Computed values

Task: estimate the DFT (PBE) result for Ni3Al4 (C2/m) (remark: doubtful: it includes the strain energy of another functional's geometry).
Answer: formation energy per atom -0.4 eV atom⁻¹

Task: estimate the DFT (PBE) result for BiSbSe3 (Cc).
Answer: electron effective mass m* 0.24 mₑ

Task: estimate the DFT (LDA) result for BaO (P4/nmm) (remark: without LO-TO splitting).
Answer: ω_max(Γ) 309 cm-1
When BaO (Fm-3m) is measured, the highest zone-centre phonon is 146 cm⁻¹ (infrared TO mode).

Task: estimate the MACE-MPA-0 (machine-learned potential) result for GaAl5N3As3 (P3m1).
Answer: lowest zone-centre optic mode frequency (negative when imaginary) 46.41 cm-1

Task: estimate the DFT (LDA) result for AlB2Sb3 (P-6m2).
Answer: volume per atom 22 Å^3/atom

Task: estimate the DFT (PBE) result for TaW3 (Ama2) (under uniaxial strain of +2.25% in the [001] direction, other dimensions fixed).
Answer: density of states within about 0.2 eV of the Fermi energy 0.661 states/eV per atom, strain energy Es 9.800 meV/atom and uniaxial stress σ (positive in tension) 8.327 GPa

Task: estimate the MACE-MPA-0 (machine-learned potential) result for GaAlPSb (R3m).
Answer: C44 27.20 GPa

Task: estimate the MACE-MPA-0 (machine-learned potential) result for Au10SnBi (C2).
Answer: formation energy per atom 0.0 eV atom⁻¹